DFT results

With r2SCAN, we obtain for ordered Hf0.25Zr0.75N (C2/m, monoclinic) (-1% uniaxial strain along [100]) an average volume per atom of 11.9 Å3/atom.
With r2SCAN, we obtain for B2 RuZr (Pm-3m, cubic) an average volume per atom of 17.3 Å3/atom. As measured, RuZr (Pm-3m) has a volume of 17.21 Å³/atom (diffraction).
With GLLB-SC, we obtain for zinc-blende ZnTe a calculated Eg^dir of 1.961 eV. Experiment gives it a band gap of 2.26 eV (cubic, 300 K).
Calculations on CdHgZnTe3 (P3m1) with PET-OMAD-S (machine-learned potential) yield a formation energy from the elements of -0.29 eV/atom.
With PBE+D3, we obtain for ordered AlSe0.75S0.25 (P3m1, trigonal) a calculated energy gap of 1.29 eV.
Calculations on rhombohedral Fe2S3O12 with PBE yield a total magnetic moment per atom of 0.59 Bohr magnetons per atom.
With PBE, we obtain for BaMnPd2 (P4/mmm, tetragonal) (on the lattice of BaMnAu2) a near-Fermi-level density of states (DOS, window half-width ≈ 0.2 eV) of 0.490 states/eV per atom, a Fermi velocity averaged over the Fermi surface of 4.508 10⁵ m/s, a spin polarisation of the electronic states near the Fermi level of 11.11 % and a max. atomic spin moment ms of 3.984 μB.
Calculations on ordered MoS1.5Te0.5 (P3m1, trigonal) with rev-vdW-DF2 yield a calculated energy gap of 0.29 eV.
With GW (G₀W₀@PBEsol), we obtain for MoSTe (R3m, rhombohedral) (+3.6% biaxial strain in the (0001) plane, other dimensions held) a calculated energy gap of 0.50 eV.
Calculations on cuprite Cu2O (+0.75% uniaxial strain along [001]) with MACE-MPA-0+D3(BJ) (machine-learned potential) yield an E_strained − E_unstrained of 0.070 meV per atom and a longitudinal stress in uniaxial tension (+) or compression (−) of 0.230 GPa.
With HSE06@PBE, we obtain for BaAg2Se2 (I4/mmm, tetragonal) (+2% biaxial strain in the (001) plane, other dimensions held) a calculated Eg^dir of 1.185 eV.
With EAM (force field), we obtain for NiCu (Pm-3m, cubic) an average volume per atom of 12.1 Å3/atom.
With LDA, we obtain for AlB5N6 (P-62m) (-1.5% uniaxial strain along [1-100]) an average volume per atom of 9.2 Å3/atom.
Calculations on Li2SrTaNbO7 (I4mm) with PBEsol yield a calculated energy gap of 1.59 eV.
Calculations on GeO2 (P3121) (at 6 GPa) with PET-OMAD-S (machine-learned potential) yield an average volume per atom of 11.9 Å3/atom. Experiment gives GeO2 (P42/mnm) at ambient pressure a volume of 9.21 Å³/atom (diffraction).
With PBEsol, we obtain for CuAu-ordered GaAlN2 (P-4m2) a density ρ of 4.739 g cm⁻³, an average nearest-neighbor distance of 1.909 Å, a cell length a of 3.143 Å, a c of 4.425 Å and a shortest Ga–X distance (X any atom) of 1.949 Å.
With PW91, we obtain for SiIn (I-4m2, tetragonal) a near-Fermi-level density of states (DOS, window half-width ≈ 0.2 eV) of 0.510 states/eV per atom and a Fermi velocity averaged over the Fermi surface of 9.963 10⁵ m/s.
Calculations on PAsO4 (Pnma, orthorhombic) (-3% biaxial strain in the (100) plane, other dimensions held) with GLLB-SC (remark: doubtful) yield a me* of 1.31 m0.
Calculations on ordered Hf0.25Ti0.75N (Cmmm, orthorhombic) (+1% biaxial strain in the (001) plane) with PET-OMAD-S (machine-learned potential) yield an E_strained − E_unstrained of 2.969 meV per atom and an avg. in-plane stress (+ = tension) of 4.800 GPa.
With SevenNet-l3i5 (machine-learned potential), we obtain for PdNi3Si4 (Pm, monoclinic) an average volume per atom of 12.9 Å3/atom.
Calculations on perovskite KMgF3 (Pm-3m) (+3% biaxial strain in the (001) plane) with PBEsol yield an ε(0) of 8.3. In experiments on unstrained KMgF3 (Pm-3m), the static permittivity is 5.39 (single crystal, infrared reflectivity at room temperature).
Calculations on ordered AlAs0.875Sb0.125 (Pm, monoclinic) (+2.4% uniaxial strain along [010]) with r2SCAN yield a directional harmonic mean hole mass ⟨1/mh*⟩⁻¹ of 0.336 m0, an E_strained − E_unstrained of 4.586 meV per atom and a longitudinal stress in uniaxial tension (+) or compression (−) of 2.580 GPa.
Calculations on Hf2CS2 (I4/mmm) with PBEsol (remark: doubtful) yield a near-Fermi-level density of states (DOS, window half-width ≈ 0.2 eV) of 0.067 states/eV per atom.
Calculations on RuIr3O8 (R-3, rhombohedral) (+1% biaxial strain in the (11-20) plane) with MACE-MPA-0 (machine-learned potential) yield an E_strained − E_unstrained of 2.799 meV per atom and an avg. in-plane stress (+ = tension) of 4.370 GPa.